DFT results

Ag7Hf6F31 (space group R-3, no. 148) | HSE06 | calculated minimum vertical gap between the valence and conduction bands: 4.85 eV | calculated Eg^SOC: 4.73 eV | calculated spin-orbit-corrected direct band-gap energy: 4.73 eV
YIn2AlSe6 (space group C2/c, no. 15) | HSE06 | calculated minimum vertical gap between the valence and conduction bands: 2.17 eV | calculated Eg^SOC: 2.06 eV
C6H8CdN10O2 (space group Fdd2, no. 43) | r2SCAN+rVV10 | calculated minimum vertical gap between the valence and conduction bands: 4.73 eV
SrEuF4 (space group P4/mmm, no. 123) | HSE06 | calculated minimum vertical gap between the valence and conduction bands: 2.65 eV
C15H12N2O4S (space group P-1, no. 2) | HSE06 | calculated minimum vertical gap between the valence and conduction bands: 2.40 eV | calculated Eg^SOC: 2.38 eV
SmErS2Br2 (space group Pmm2) | HSE06 (remark: 4f levels left out) | calculated minimum vertical gap between the valence and conduction bands: 3.69 eV
Tl2Ce2MnS6 (space group C2/m) | r2SCAN+rVV10 | calculated minimum vertical gap between the valence and conduction bands: 0.60 eV | calculated Eg^SOC: 0.54 eV
K2Cd2O3 (space group P2_1/c, no. 14) | HSE06 | calculated minimum vertical gap between the valence and conduction bands: 1.93 eV | calculated Eg^SOC: 1.93 eV
FrOsF6 (space group R-3, no. 148) | HSE06 | calculated minimum vertical gap between the valence and conduction bands: 3.82 eV
CsAuF4 (space group Immm) | HSE06 | calculated minimum vertical gap between the valence and conduction bands: 4.75 eV | calculated Eg^SOC: 4.43 eV | calculated spin-orbit-corrected direct band-gap energy: 4.63 eV
CuI2Cl (space group P2_1/m, no. 11) | HSE06 | calculated minimum vertical gap between the valence and conduction bands: 1.83 eV | calculated Eg^SOC: 1.43 eV | calculated spin-orbit-corrected direct band-gap energy: 1.71 eV
Pb2MnSbO8 (space group C2/m, no. 12) | HSE06 | calculated minimum vertical gap between the valence and conduction bands: 1.06 eV
LaHfO2N (space group I2_12_12_1, no. 24) | HSE06 | calculated minimum vertical gap between the valence and conduction bands: 3.92 eV | calculated Eg^SOC: 3.54 eV | calculated spin-orbit-corrected direct band-gap energy: 3.91 eV [experiment: LaHfO2N (Pnma): band gap 3.35 eV]
Bi3SbTe6 (space group R-3m, no. 166) | HSE06 | calculated minimum vertical gap between the valence and conduction bands: 0.71 eV | calculated Eg^SOC: 0.10 eV | calculated spin-orbit-corrected direct band-gap energy: 0.17 eV
Mg3MnSe4 (space group P2/c, no. 13) | HSE06 | calculated minimum vertical gap between the valence and conduction bands: 2.72 eV
C6H6N2O3 (space group P-1) | r2SCAN+rVV10 | calculated minimum vertical gap between the valence and conduction bands: 3.53 eV